{"formula": "CsRbZn2Bi2", "sg": "P-3m1", "xc": "GGA-PBEsol", "remark": "without LO-TO splitting", "highest zone-center phonon [cm⁻¹]": 163}
{"formula": "HfSnSe₄", "sg": "C2/m, no. 12", "xc": "rVV10", "lowest optical phonon at the zone centre (negative if imaginary) [cm⁻¹]": 29.13}
{"formula": "Sc₆NiRu₂Ir₃", "sg": "C2/m, no. 12", "case": "ε_[010] = +2%, uniaxial", "xc": "r²SCAN", "density of states within about 0.4 eV of the Fermi level [states/eV per atom]": 0.334, "energy relative to the unstrained cell [meV/atom]": 4.334, "uniaxial stress, positive in tension [GPa]": 4.169}
{"formula": "Be3Zn3S5Se", "sg": "P3m1", "case": "+1% biaxial strain in the (0001) plane", "xc": "r²SCAN", "lowest optical phonon at the zone centre (negative if imaginary) [cm⁻¹]": 47.73, "mean electronic relative permittivity": 5.298, "long-wavelength refractive index (mean over directions)": 2.302, "birefringence (extraordinary less ordinary index)": 0.017}
{"formula": "Zr2PbGeS6Se2", "sg": "Cm", "case": "+1% biaxial strain in the (100) plane, other dimensions held", "xc": "GLLB-SC", "calculated smallest direct gap [eV]": 1.413}
{"formula": "BaMgCu₂", "sg": "R3̄m, no. 166", "case": "cell parameters taken from BaMgAu₂", "xc": "r2SCAN+SOC", "density of states within about 0.2 eV of the Fermi level [states/eV per atom]": 0.540, "mean Fermi velocity [10⁵ m/s]": 5.720}
{"formula": "Hg3Zn2S4Te", "sg": "R3m", "xc": "r²SCAN", "remark": "without LO-TO splitting", "highest zone-center phonon [cm⁻¹]": 327}
{"formula": "W₂Ru₃Ag₃", "sg": "Amm2, no. 38", "xc": "HSE", "density of states within about 0.2 eV of the Fermi level [states/eV per atom]": 0.378}
{"formula": "KTlI₂", "sg": "R3m, no. 160", "case": "ε_[112̄0] = +4.5%, uniaxial", "xc": "HSE", "remark": "without LO-TO splitting", "highest zone-center phonon [cm⁻¹]": 100}
{"formula": "WN₂", "sg": "Fd3̄m, no. 227", "case": "biaxially strained by +3.6% in the (001) plane, cell otherwise fixed", "xc": "DFT-LDA", "energy relative to the unstrained cell [meV/atom]": 50.06, "mean in-plane stress, positive in tension [GPa]": 8.746}
{"formula": "LiCa₂NSe", "sg": "P4/mmm, no. 123", "xc": "PBEsol+D3", "volume [Å³ per atom]": 18}
{"formula": "chalcostibite CuSbS₂", "xc": "r²SCAN", "volume [Å³ per atom]": 21, "observed": "volume 20.70 Å³/atom (diffraction)"}
{"formula": "LuCuO₂", "sg": "R3̄m, no. 166", "case": "under biaxial strain of +2% in the (101̄0) plane", "xc": "r2SCAN+D3(BJ)-ATM", "volume [Å³ per atom]": 15}
{"formula": "NaCaP", "sg": "P6̄2m, no. 189", "xc": "optB88-vdW", "volume [Å³ per atom]": 23}
{"formula": "Cd₂Zn₃S₂Te₃", "sg": "R3m, no. 160", "case": "under biaxial strain of +1.6% in the (0001) plane", "xc": "r²SCAN", "volume [Å³ per atom]": 28}
{"formula": "NbFeSb", "sg": "F-43m", "case": "-1% biaxial strain in the (001) plane", "xc": "r²SCAN", "lowest optical phonon at the zone centre (negative if imaginary) [cm⁻¹]": 203.9, "mean lattice thermal conductivity at 300 K [W/(m K)]": 32.17, "lattice thermal conductivity across the c axis at 300 K [W/(m K)]": 32.67, "lattice thermal conductivity along the c axis at 300 K [W/(m K)]": 31.17, "mean lattice thermal conductivity at 300 K with a single isotope of each element [W/(m K)]": 32.52, "observed": "unstrained NbFeSb (F-43m): thermal conductivity 17 W/(m K) (polycrystal, 295 K), thermal conductivity 14 W/(m K) (polycrystal, 295 K, laser flash)"}